Simulation summary

According to r2SCAN+rVV10, CdBe4Te5 [I-4m2, #119] has a mean atomic volume of 24.6 Å³/atom. At the r²SCAN level, YNbSi [P4/nmm, #129] shows a mean atomic volume of 20.9 Å³/atom. According to r2SCAN+rVV10, Nd5AlSe4 [I4/m, #87] has a mean atomic volume of 27.2 Å³/atom. According to r²SCAN, V5GaC2 [Immm, #71] has a mean atomic volume of 11.3 Å³/atom. According to r2SCAN+rVV10, Ca2Co3As4 [P-4m2, #115] has a mean atomic volume of 17.3 Å³/atom. According to HSE, CsGaO2 [Fd-3m, #227] has a mean atomic volume of 18.7 Å³/atom. According to r²SCAN, NbVGeC [P-3m1, #164] has a mean atomic volume of 13.1 Å³/atom. At the HSE level, CuMg3O4 [Pm-3m, #221] shows a mean atomic volume of 9.3 Å³/atom. At the r²SCAN level, KAlTiO4 [P31c, #159] shows a mean atomic volume of 16.4 Å³/atom. According to r²SCAN, Zr3PtC [Cmcm, #63] has a mean atomic volume of 17.7 Å³/atom. At the HSE06+D3 level, CuMgAuSiTe4 [I-4, #82] shows a mean atomic volume of 27.7 Å³/atom. At the r²SCAN level, AgCuCdSiTe4 [I-4, #82] shows a mean atomic volume of 29.7 Å³/atom. According to r²SCAN, ordered CdTe0.75S0.25 [R3m, #160] has a mean atomic volume of 32.6 Å³/atom. At the r2SCAN+rVV10 level, La3SnS6 [Cmc2_1, #36] shows a mean atomic volume of 26.5 Å³/atom. At the r²SCAN level, PrRhIn [P-62m] shows a mean atomic volume of 22.7 Å³/atom. At the r2SCAN+rVV10 level, SrAg2Sn2 [I4/mmm] shows a mean atomic volume of 25.2 Å³/atom. Experimentally, SrAg2Sn2 (I4/mmm) has a volume of 25.58 Å³/atom (diffraction).